First-principles data

Compound; Space group; System; experiment; Functional; Result
hexagonal In2GaAlO6; P-6m2, #187; +2% equibiaxial strain in (11-20); -; rSCAN; electron effective mass 0.25 m_e
stannite Cu2FeSnS4; -; -; -; r2SCAN meta-GGA; largest spin moment on one atom 3.245 μB
tetragonal WO3; P4/nmm, #129; -; WO3 (P21/c): formation enthalpy -842.9 kJ/mol; GGA-PBE; formation energy -2.16 eV/atom
trigonal Hf2ZrS5Se; P3m1, #156; -0.75% equibiaxial strain in (0001); -; PBE+D3(BJ); volume 21.8 Å³/atom
trigonal Ti2Co2NiSi4; P3m1, #156; -1.5% equibiaxial strain in (11-20); -; MACE-MPA-0 (machine-learned potential); volume 13.7 Å³/atom
trigonal Zr2InS3; P-3m1, #164; 1 GPa; -; DFT-LDA; density of states within about 0.2 eV of the Fermi level 0.450 states/eV per atom
trigonal GeSi5; P3m1, #156; -; -; HSE06 hybrid DFT; calculated smallest direct gap 2.149 eV
monoclinic Hf2TiN3; P2/m, #10; -; -; GGA-PBE; volume 11.1 Å³/atom
tetragonal Hg5Se4Te; I-4m2, #119; uniaxial strain ∥ [001]: -1%; -; Stillinger-Weber (force field); lowest optical phonon at the zone centre (negative if imaginary) 33.17 cm⁻¹
wurtzite CdTe; P6_3mc, #186; -; CdTe (F-43m): volume 34.01 Å³/atom (diffraction); GGA-PBEsol; volume 33.9 Å³/atom
Hf2ZrS3Se3; -; 2D sheet, uniaxial strain of +0.5% parallel to the shortest primitive vector; -; HSE06@PBE; electron affinity 4.70 eV
rhombohedral PdAu2CdZn4; R-3m, #166; -; -; r2SCAN+rVV10; density of states within about 0.2 eV of the Fermi level 0.250 states/eV per atom